CoInSn (space group P4/nbm), (2,2) superlattice by DFT (PBEsol) => cell volume per atom 18 Å^3/atom
W6SnPb (space group Pm-3), (1,1) superlattice by SCAN => cell volume per atom 17 Å^3/atom
ST12 Ge by DFT (PBEsol) => cell volume per atom 21 Å^3/atom [experiment: volume = 20.45 Å³/atom (diffraction)]
GaInO2 (space group R-3m) by DFT (PBEsol) => cell volume per atom 14 Å^3/atom
wolframite-type MnMoO4 (space group P2/c) by DFT (PBEsol) (remark: not the ground state) => cell volume per atom 11 Å^3/atom [experiment: MnMoO4 (C2/m): volume = 14.23 Å³/atom (diffraction)]
La2AgAuO4 (space group P-1), (1,1) superlattice by HSE06 hybrid DFT => cell volume per atom 18 Å^3/atom
SrNiPdGaSi (space group P4/nmm), 1 + 1 superlattice by HSE06 hybrid DFT => cell volume per atom 18 Å^3/atom
Li2Cd2Ag (space group P4/n), (2,2) superlattice by r2SCAN meta-GGA (remark: doubtful) => cell volume per atom 18 Å^3/atom
Sr2LiCuP2 (space group Pmm2), (2,2) superlattice by rMS-RPBEl => cell volume per atom 22 Å^3/atom
β-cristobalite SiO2 (space group I-42d) by r2SCAN meta-GGA => cell volume per atom 15 Å^3/atom [experiment: SiO2 (P3221): volume = 12.57 Å³/atom (diffraction)]
Ta2AsP (space group Imm2), (1,1) superlattice by PET-OMat-S (machine-learned potential) => cell volume per atom 17 Å^3/atom
HfTiNb4 (space group C2/m), (2,2) superlattice by r2SCAN meta-GGA => cell volume per atom 18 Å^3/atom
Hf4InGa (space group C2/m) by DFT (PBEsol) => cell volume per atom 20 Å^3/atom
MoWV8 (space group P4/m), (1,1) superlattice by r2SCAN meta-GGA => cell volume per atom 14 Å^3/atom
NaCuMnSe2 (space group P3m1) by HSE06 hybrid DFT => cell volume per atom 22 Å^3/atom
UAsS (space group P4/nmm) by r2SCAN meta-GGA => cell volume per atom 21 Å^3/atom [experiment: volume = 20.18 Å³/atom (diffraction)]
Sr2MgZnP2F2 (space group P-4m2), 1 + 1 superlattice by DFT (PBEsol) => cell volume per atom 18 Å^3/atom
Nb5RuSi2 (space group P-4m2) by r2SCAN+D3(BJ)-ATM => cell volume per atom 16 Å^3/atom
Co4LiGaGe2 (space group P4/mmm), (1,1) superlattice by optPBE-vdW => cell volume per atom 12 Å^3/atom
Fe3Al (space group Pm-3n) by DFT (PBEsol) => cell volume per atom 12 Å^3/atom
Hf2Zr2C (space group P4/mmm), (1,1) superlattice by DFT (PBEsol) => cell volume per atom 19 Å^3/atom
IrCo2Ni2 (space group P4/n), (2,2) superlattice by SevenNet-l3i5 (machine-learned potential) => cell volume per atom 11 Å^3/atom
Ti2SeS (space group P-3m1), (4,4) superlattice by PET-OMat-S (machine-learned potential) => cell volume per atom 16 Å^3/atom
CsRbAg2Cd2Se4 (space group P-4m2), (1,1) superlattice by MACE-MPA-0+D3(BJ) (machine-learned potential) => cell volume per atom 28 Å^3/atom
Ta2Cu3Ni3 (space group P-6m2) by r2SCAN meta-GGA => cell volume per atom 13 Å^3/atom
Ba4AgAuO4F2 (space group C2/m) by HSE06 hybrid DFT => cell volume per atom 23 Å^3/atom
PtAuNiGa (space group P4/mmm), (2,2) superlattice by SevenNet-l3i5 (machine-learned potential) => cell volume per atom 15 Å^3/atom
SnS2 (space group I-42d) by DFT (PBEsol) => cell volume per atom 27 Å^3/atom
BaGaSnH (space group P3m1) by PET-MAD-S 1.6 (machine-learned potential) => cell volume per atom 24 Å^3/atom
NbVCrAl (space group Ama2) by SevenNet-0 (machine-learned potential) => cell volume per atom 15 Å^3/atom
InSn (space group P-3m1), 4 + 4 superlattice by PET-OMAD-S (machine-learned potential) => cell volume per atom 26 Å^3/atom
Ti2AlInN (space group P2/c), (2,2) superlattice by DFT (PBEsol) => cell volume per atom 15 Å^3/atom